First-principles data

With DSH, we obtain for Mg3V2O8 (Cmce) (+1.5% biaxial strain in the (100) plane, other dimensions held) a computed minimum direct band gap of 6.775 eV. When unstrained Mg3V2O8 (Cmce) is measured, the optical gap is 3.85 eV (fundamental absorption boundary, optical absorption).

Calculations on Ba₂N₂Te (C2/m) with HISS (remark: doubtful) yield a computed minimum direct band gap of 0.600 eV.

With HSE06, we obtain for AlBNP (P3m1) (at 20 GPa) a computed minimum direct band gap of 2.642 eV.

Calculations on θ-Al2O3 (C2/m) (+1% biaxial strain in the (001) plane) with HSE06 yield a computed minimum direct band gap of 6.688 eV. When unstrained Al2O3 (R-3c) is measured, the band gap is 8.8 eV.

Calculations on BaPdS₂O₆ (C2/c) with HSE06 yield a computed minimum direct band gap of 3.379 eV.

Calculations on ordered Cs₀.₅Rb₁.₅Se (P4̄m2) with WC yield a computed minimum direct band gap of 1.876 eV.

With DD-RSH-CAM, we obtain for MgZn3Se3Te (P3m1) a computed minimum direct band gap of 2.065 eV.

Calculations on Cs2PbCl2At2 (I4/mmm) with HSE12s yield a computed minimum direct band gap of 2.971 eV.

Calculations on BaSrBiSbO₆ (R3) with LC-ωPBE yield a computed minimum direct band gap of 9.299 eV.

Calculations on CsY₂TlSe₄ (P6̄m2) (ε_[0001] = -1%, uniaxial) with HSE06 yield a computed minimum direct band gap of 3.074 eV.

Calculations on SnBi₄S₇ (P3̄m1) with rVV10 yield a computed minimum direct band gap of 0.514 eV.

Calculations on Mg₂Zn₅STe₆ (R3m) with HSE06 yield a computed minimum direct band gap of 1.672 eV.

With GW (G₀W₀@HSE06), we obtain for IrPS (P2₁3) a computed minimum direct band gap of 3.333 eV.

With PBEsol, we obtain for AlB₂N₃ (P4̄m2) (+1% biaxial strain parallel to (001)) a computed minimum direct band gap of 3.116 eV.

Calculations on Ti₂ZrS₄Se₂ (P3m1) with HSE06+D3(BJ) yield a computed minimum direct band gap of 0.655 eV.

Calculations on RbMgBi (P4/nmm) ((110) in-plane biaxial strain of -2.25%, no out-of-plane cell relaxation) with PBEsol yield a computed minimum direct band gap of 0.547 eV.